Calculated properties

* Mo2 Pt1 W1 [P42/mmc, no. 131], on the lattice of TiMo2Pt: hybrid DFT (HSE06) theoretical band gap 0.0 eV
* Ge2 Rh2 Ti1 [Fmmm, no. 69]: PET-OMAD-S (machine-learned potential) highest zone-centre vibration of the computed cell 347.8 cm⁻¹
* C15 NbCo2 [Fd-3m, no. 227], +1% uniaxial strain along [111]: hybrid DFT (HSE06) volume 12 Å³/atom; vs measured: unstrained NbCo2 (Fd-3m): volume = 12.95 Å³/atom (diffraction)
* 1T-hafnium(IV) sulfide, +1% biaxial strain in the (0001) plane: PET-OMat-S+D3(BJ) (machine-learned potential) energy relative to the unstrained cell 2.188 meV/atom, mean in-plane stress, positive in tension 1.630 GPa
* iron monosilicide (FeSi) [Pm-3m, no. 221], at 6 GPa: DFT (r2SCAN) lattice constant a 2.709 Å, density 7.009 g/cm³, mean distance to the nearest neighbour 2.346 Å, shortest distance from Fe to its first shell of neighbours 2.346 Å, longest distance from Fe to its first shell of neighbours 2.346 Å, change in volume -2.100 %; vs measured: FeSi (P213) at ambient pressure: density = 6.1 g/cm³ (300 K); FeSi (Pm-3m): a = 2.77 Å (film, X-ray diffraction)
* Cl4 Mo1 O1 Tl1 [C2, no. 5], +0.75% biaxial strain in the (100) plane: vdW-DF-C09 net moment 0.1 μB/atom
* Se4 Sn3 Te2 [P-3m1, no. 164]: rVV10 (remark: without LO-TO splitting) top optical phonon 208 cm-1
* Ir1 Sn1 V1 [F-43m, no. 216]: PET-OMat-S (machine-learned potential) longitudinal speed of sound in a polycrystal 4.235 km/s, transverse speed of sound in a polycrystal 1.755 km/s, elastic Debye temperature 222.1 K
* Cd1 Te5 Zn4 [R3m, no. 160]: hybrid DFT (HSE06) theoretical band gap 1.9 eV
* double perovskite Cs2AgTlCl6: DFT-PBEsol volume 29 Å³/atom
* Hg1 N6 [C2, no. 5], on the lattice of ZnN6: PET-OMat-S (machine-learned potential) (remark: without LO-TO splitting) top optical phonon 2229 cm-1
* Ga3 Pd2 [P-3m1, no. 164], on the lattice of Pd2Al3: SCAN density of states within about 0.2 eV of the Fermi level 0.229 states/eV per atom
* Y3Bi5O4 [C2], on the lattice of Y3Sc5O4: TM density of states within about 0.4 eV of the Fermi level 0.251 states/eV per atom
* YCu2Ga2 [I4/mmm]: WC density of states within about 0.2 eV of the Fermi level 0.460 states/eV per atom
* K2HfF4BrCl [Cm], at 6 GPa: EV93 mean electronic relative permittivity 2.644, long-wavelength refractive index (mean over directions) 1.626
* Pb1 Si5 Sn2 [Cmm2, no. 35]: DFT-PBEsol (remark: without LO-TO splitting) top optical phonon 415 cm-1
* Ru3 Ta4 W2 [P-3m1, no. 164]: r2SCAN+SOC volume 16 Å³/atom
* As3 Cu1 Ti2 [P-4m2, no. 115]: DFT (LDA) theoretical band gap 0.0 eV
* Ti3N4 [Pnma]: optB88-vdW theoretical band gap 0.2 eV; vs measured: Ti3N4 (phase not stated): optical gap = 0.93 eV
* PbSn2HgTe4 [P2/m]: hybrid DFT (HSE06) energy of formation -0.3 eV/atom
* Mg1 S3 Sr2 [P-3m1, no. 164]: hybrid DFT (HSE06) (remark: without LO-TO splitting) top optical phonon 317 cm-1
* NaCl-type yttrium monoantimonide: WC density of states within about 0.4 eV of the Fermi level 0.150 states/eV per atom
* O1 Sc6 Zn2 [Fm-3m, no. 225]: hybrid DFT (HSE06) (remark: without LO-TO splitting) top optical phonon 419 cm-1
* Al2 Ga2 In3 P7 [R3m, no. 160]: DFT-PBEsol (remark: doubtful) static permittivity 13
* Hf1 S4 W1 [P-6m2, no. 187]: r2SCAN+D3(BJ) lowest optical phonon at the zone centre (negative if imaginary) 21.35 cm⁻¹
* Li1 Rb1 S1 [P-6m2, no. 187], on the lattice of RbLiSe: DFT-PBEsol mean distance to the nearest neighbour 2.870 Å, mean distance from the S site to its 3 nearest neighbours 2.532 Å
* MgLa2Y [P4mm], -0.8% biaxial strain in the (001) plane: DFT (r2SCAN) lowest optical phonon at the zone centre (negative if imaginary) 63.20 cm⁻¹
* Ga2 Ge1 Sb2 Te7 [P-3m1, no. 164]: r2SCAN+rVV10 density 6.377 g/cm³, mean distance to the nearest neighbour 2.892 Å, lattice constant a 4.142 Å, lattice constant c 23.63 Å, mean distance from the Ga site to its 6 nearest neighbours 2.902 Å
* B2 Cd1 Ge1 O6 [R-3, no. 148]: RPA@r2SCAN energy of formation -2.2 eV/atom
* Cs2LaBiS4 [P2/m]: TPSSh theoretical band gap 2.5 eV
* Hf2SnSe6 [P-3m1], +1.5% biaxial strain in the (0001) plane: DFT (LDA) volume 24 Å³/atom
* rock-salt BaSe [Fm-3m]: DFT-PBEsol theoretical smallest direct gap 2.027 eV; vs measured: smallest direct gap = 3.66 eV (NaCl structure, 2 K, at X)